DFT results

Formula, Symmetry, System, Theory, Result, measured
ilmenite-type ZnSnO₃, "R3̄, no. 148", -, TPSS, computed direct band gap 1.713 eV, "band gap = 3.7 eV (powder, optical absorption)"
Ag₃Ru₄, "R3̄m, no. 166", +1% (0001) biaxial strain, r²SCAN, length of lattice vector a 2.773 Å; length of lattice vector c 48.50 Å; theoretical density 11.23 g/cc; average nearest-neighbor distance 2.639 Å; minimum first-shell distance around Ru 2.539 Å; longest Ru–X distance (X = first-shell neighbor) 2.919 Å, -
Tl₃SbBr₆, "Fm3̄m, no. 225", -, r²SCAN, theoretical density 5.077 g/cc; average nearest-neighbor distance 3.075 Å; length of lattice vector a 11.67 Å; average distance from the Tl site to the atoms in its nearest-neighbour shell 3.913 Å, -
MoAu₈, "I4/mmm, no. 139", -, PBEsol+DMFT, max. long-lived d moment (PM state) 1.843 μB; maximum instantaneous local moment of a d shell 2.552 μB, -